Simulation summary

Within GGA-PBEsol, Hf3Mo2C2N3 (R3m) (lattice fixed to that of Hf3Cr2C2N3) is found to have a ⟨dNN⟩ of 2.170 angstrom and an average Mo-site bond length (6 nearest neighbors) of 2.150 angstrom.
Cu4Al (P213) (ε_biax = -2% in the (110) plane) was studied in r²SCAN, where its mass density equals 7.811 g/cc, its ⟨dNN⟩ equals 2.420 angstrom, its shortest Al–X distance (X in the first shell) equals 2.329 angstrom, its longest Al–neighbour distance in the first coordination sphere equals 2.712 angstrom and its ε⊥ (normal to the (110) plane) equals 1.965 %.
TiTaW3 (Fmm2) was studied in LDA (remark: doubtful: it includes the strain energy of another functional's geometry), where its formation energy equals 0.0 eV/atom.
SnTe2 (tin ditelluride) (P63mc) was studied in LDA, where its formation energy equals -0.1 eV/atom.
RuPt4NiGe4 (Amm2) was studied in PET-OMat-S (machine-learned potential), where its frequency of the lowest Γ-point optical mode (negative values denote imaginary frequencies) equals 63.84 cm-1.
AlAsO4 (aluminum arsenate) (C2221) was studied in MACE-MPA-0 (machine-learned potential), where its cell volume per atom equals 17 Å³ per atom. Experiment gives AlAsO4 (P3121) a volume of 13.63 Å³/atom (293 K, diffraction).
V3Ni (Pm-3n) was studied in PET-OMAD-S (machine-learned potential), where its cell volume per atom equals 12 Å³ per atom.
InGaAl4Bi4P2 (Cm) was studied in r²SCAN, where its formation energy equals -0.1 eV/atom.
Nb3W4Mo (P4/mmm) was studied in r²SCAN, where its cell volume per atom equals 17 Å³ per atom.
Within GGA-PBEsol, InAu2Sb (P4/mmm) is found to have a cell volume per atom of 22 Å³ per atom.
BaAl2Ti2O8 (P-3) was studied in G0W0+BSE, where its binding energy of the first direct exciton equals 2.436 eV, its optical gap (lowest bright exciton) equals 4.720 eV and its refractive index n at 589 nm with electron-hole interaction equals 1.798.
Within HSE, Ti4CuNi (P4/mmm) (remark: without LO-TO splitting) is found to have a highest-frequency Γ mode without LO–TO splitting of 325 cm-1.
Within HSE, CaPAsO6 (P312) (remark: doubtful) is found to have a hole eff. mass (directional harmonic avg.) of 5.432 m₀.
monoclinic tetrathiafulvalene (C6H4S4) was studied in HSE06+D3(BJ), where its calculated minimum direct band gap equals 2.192 eV and its hole eff. mass (directional harmonic avg.) equals 1.980 m₀.
Within rVV10, CuSnO2 (C2/m) (ε_biax = -4.5% in the (010) plane) is found to have a largest on-site spin moment of 0.510 μ_B, an E_strained − E_unstrained of 22.47 meV per atom and an average of the two in-plane principal stresses (tension taken as positive) of -4.893 GPa.
TaNbI6Br2 (C2) ([010] axis strained uniaxially by +1.5%) was studied in HSE06+D3 (remark: doubtful), where its hole eff. mass (directional harmonic avg.) equals 0.803 m₀.
C6H8Cl6Cu2N4 (P-1) (ε_biax = -1.6% in the (001) plane) was studied in rVV10 (remark: not the ground state), where its net magnetic moment μ equals 0.1 μB per atom.
Se (R-3m) (at 8 GPa) was studied in HSE06+D3(BJ), where its cell volume per atom equals 20 Å³ per atom. In experiments on Se (P21/c) at ambient pressure, the volume is 30.13 Å³/atom (diffraction).
Within MACE-MPA-0 (machine-learned potential), Nb2Co7 (C2/m) is found to have a G_VRH of 83.32 GPa, a Hill-averaged Young's modulus of 223.6 GPa, an isotropic Poisson ratio (VRH) of 0.342, a polycrystalline longitudinal sound velocity of 6.209 km/s, a shear sound speed (polycrystalline) of 3.042 km/s and a ΘD (elastic) of 441.1 K.
Within MACE-MPA-0 (machine-learned potential), Ti2Rh2ZnGa (C2/m) is found to have a cell volume per atom of 15 Å³ per atom.
Ca3Mg6BiSb2As3 (P31m) was studied in HSE, where its formation energy equals -0.9 eV/atom.
VCu2 (Immm) was studied in r²SCAN (remark: doubtful), where its mean density of states in a window of roughly ±0.4 eV centred on EF equals 0.772 states/eV per atom.
Within HSE06+D3(BJ), C6H8Al2O4 (P-1) (-1% uniaxial strain along [001]) is found to have a calculated minimum direct band gap of 4.421 eV.
La3Cu4In4 (I-43m) was studied in GGA-PBEsol, where its formation energy equals -0.3 eV/atom.
Within GFN1-xTB (tight binding), Bi2SbSe4 (Imma) (remark: doubtful: it relaxed to a cell whose proportions differ from the given one's by over 8%; without LO-TO splitting) is found to have a highest-frequency Γ mode without LO–TO splitting of 194 cm-1.
CsAlAsH (P3m1) (ε_biax = +0.8% in the (0001) plane) was studied in HSE, where its calculated minimum direct band gap equals 2.625 eV, its E_strained − E_unstrained equals 0.892 meV per atom and its average of the two in-plane principal stresses (tension taken as positive) equals 0.714 GPa.
Within GGA-PBEsol, TiW6Al (R-3m) is found to have a mean density of states in a window of roughly ±0.2 eV centred on EF of 0.743 states/eV per atom, a G_VRH of 93.32 GPa, a Hill-averaged Young's modulus of 250.2 GPa, a c11 of 403.4 GPa, a c12 of 205.5 GPa and a c13 of 177.2 GPa.
Mg3Zn3S4Te2 (P3m1) was studied in LC-ωPBE, where its calculated minimum direct band gap equals 5.845 eV.
Within TASK, Te2SeSO8 (Cm) is found to have a hole eff. mass (directional harmonic avg.) of 3.583 m₀.
Co2AgSb4 (R-3m) was studied in GGA-PBEsol, where its formation energy equals 0.0 eV/atom.
Within EAM (force field), TiCu5 (F-43m) (+1.5% uniaxial strain along [110]) is found to have a cell volume per atom of 13 Å³ per atom.
SrSbS4 (P-1) (ε_biax = +1.5% in the (001) plane) was studied in r²SCAN, where its longest S–neighbour distance in the first coordination sphere equals 2.908 angstrom and its ε⊥ (normal to the (001) plane) equals -1.031 %.